First-principles data

r²SCAN+rVV10 gives Cu3Au-type Pt$_3$Zn a calculated energy gap of 0.00 eV.

r2SCAN meta-GGA gives CdCo$_2$Zn$_7$O$_{10}$ (P3m1, #156) a net magnetization of 0.30 μ_B/atom.

PET-MAD-S 1.6 (machine-learned potential) predicts that CsCl-type LaHg (Pm-3m) has a Voigt–Reuss–Hill shear modulus of 14.57 GPa, a VRH Young's modulus of 39.89 GPa, an elastic stiffness coefficient c$_{11}$ of 59.94 GPa, an elastic stiffness coefficient c$_{12}$ of 46.28 GPa, an elastic stiffness coefficient c$_{44}$ of 24.06 GPa and a Poisson's ratio (Hill) of 0.369.

DFT (PBEsol) predicts that MgCd$_2$ZnSe$_4$ (P3m1, #156) has an average electron effective mass of 0.09 m0.

r2SCAN meta-GGA predicts that a sheet of ZrSSe (remark: doubtful) has an IP of 6.90 eV.

DFT (PBE) predicts that Sn$_3$SiGe$_4$ (P3m1, #156) (-1.5% biaxial strain in the (11-20) plane, other dimensions held) has a mean distance to the closest neighbouring atom of 2.546 angstrom, a shortest Ge nearest-neighbour distance of 2.439 angstrom and a longest Ge bond length in the first coordination shell of 2.641 angstrom.

PET-OMat-S (machine-learned potential) predicts that Mg$_3$Zn$_2$O$_5$ (I4/mmm, #139) (at 5 GPa) has a volume of 9.6 Å³ per atom.

DFT (PBEsol) gives W3Ru (P2/m) a volume of 15.2 Å³ per atom.

r2SCAN meta-GGA gives MgZr$_2$N$_3$I (P4/mmm, #123) a near-Fermi-level density of states (DOS, window half-width ≈ 0.2 eV) of 0.220 states/eV per atom, a Voigt–Reuss–Hill shear modulus of 56.11 GPa, a VRH Young's modulus of 144.3 GPa, an elastic stiffness coefficient c$_{11}$ of 297.6 GPa, an elastic stiffness coefficient c$_{12}$ of 120.2 GPa and an elastic stiffness coefficient c$_{13}$ of 34.09 GPa.

LAK gives MoSiC$_2$ (P3m1, #156) a near-Fermi-level density of states (DOS, window half-width ≈ 0.2 eV) of 0.447 states/eV per atom.

HSE06@PBE predicts that Ga$_2$AlP$_2$As (P3m1, #156) has a calculated direct band gap of 2.160 eV.

DFT (PBE) predicts that Dy$_9$Co$_2$As$_4$ (P4/mbm, #127) has a unit cell dimension a of 13.21 angstrom and a lattice constant c of 4.001 angstrom.

HSE03 predicts that Re$_2$CoSi (F$\bar{4}$3m, #216) has a net magnetization of 0.54 μ_B/atom.

PBE+D3(BJ) predicts that W4S7Se (P3m1) (+2.4% uniaxial strain along [1-100]) has an average transverse strain of -0.391 %.

DFT (PBEsol) predicts that CeYIr6B4 (P6/mmm) (on the lattice of CeYCo6B4) has a near-Fermi-level density of states (DOS, window half-width ≈ 0.4 eV) of 0.415 states/eV per atom.

DFT (PBEsol) predicts that ZnCo$_6$P$_4$ (P$\bar{6}$m2, #187) has a volume of 10.9 Å³ per atom.

DFT (PBEsol) gives NiSi (Pmmn) a longest Si bond length in the first coordination shell of 2.367 angstrom.

PET-OMAD-S (machine-learned potential) gives TaVS5 (Pm) (at 9 GPa) a volume of 16.2 Å³ per atom.

rev-vdW-DF2 predicts that NbTi$_2$W$_3$N$_6$ (P3m1, #156) has a near-Fermi-level density of states (DOS, window half-width ≈ 0.4 eV) of 0.409 states/eV per atom.

r²SCAN+D3(BJ) gives ReMo3S8 (Pmm2) (+1.6% biaxial strain in the (010) plane) a calculated energy gap of 0.00 eV.

r2SCAN meta-GGA predicts that ScAlAs2 (P4/mmm) has a Fermi velocity averaged over the Fermi surface of 6.426 10⁵ m/s.

DFT (PBEsol) predicts that NiCu (P-6m2) (remark: doubtful) has a near-Fermi-level density of states (DOS, window half-width ≈ 0.2 eV) of 0.820 states/eV per atom, a spin polarisation in the vicinity of the Fermi level of -15.93 % and a maximum local spin moment of 0.125 μ_B.

PBE+D3(BJ) predicts that In4Al2P5Sb (Pm) (-4.5% uniaxial strain along [001]) has a hole effective mass m$_h$* harmonically averaged over directions of 0.198 m0, a ΔE vs. the undeformed cell of 17.05 meV atom⁻¹ and an applied uniaxial stress (σ > 0 for tension) of -4.745 GPa.

MACE-MPA-0 (machine-learned potential) predicts that W$_2$Ta$_2$GeSi$_7$ (Pm, #6) has a bulk modulus K of 232 GPa.

TPSS predicts that TaSiC$_2$ (P3m1, #156) (P3m1 order with 12% unlike pairs) has a near-Fermi-level density of states (DOS, window half-width ≈ 0.4 eV) of 0.214 states/eV per atom.

PW91 gives Ge$_5$Si (P3m1, #156) (+2% biaxial strain in the (0001) plane) a calculated energy gap of 0.00 eV.

PET-OMat-S (machine-learned potential) gives Zr$_2$MoRu$_3$Si$_3$ (Amm2, #38) (-2% uniaxial strain along [100]) a ΔE vs. the undeformed cell of 2.337 meV atom⁻¹ and an applied uniaxial stress (σ > 0 for tension) of -2.433 GPa.

PET-MAD-S 1.6 (machine-learned potential) gives cuprite-type Ag$_2$O a lowest optical phonon frequency at Γ (imaginary shown as negative) of 41.95 cm^-1.

PBEsol+D3(BJ) predicts that Al$_2$PAs (P3m1, #156) (+3.6% biaxial strain in the (0001) plane, other dimensions held) has a ΔE vs. the undeformed cell of 32.45 meV atom⁻¹ and an average in-plane stress (σ$_{xx}$ + σ$_{yy}$)/2 (tensile > 0) of 6.351 GPa.

HSE06@PBE predicts that langasite-type Ba$_3$Ga$_3$Si$_2$TaO$_{14}$ has a calculated direct band gap of 5.878 eV.

DFT (PBE) predicts that AlPO$_4$ (P2$_1$, #4) (+1.5% biaxial strain in the (010) plane) has a volume of 16.7 Å³ per atom. In the lab, unstrained AlPO4 (P3121) shows a volume of 12.89 Å³/atom (diffraction).

DFT-LDA gives LuSi$_2$NbO$_8$ (I$\bar{4}$m2, #119) (remark: doubtful: it includes the strain energy of another functional's geometry) an enthalpy of formation of -3.23 eV atom⁻¹.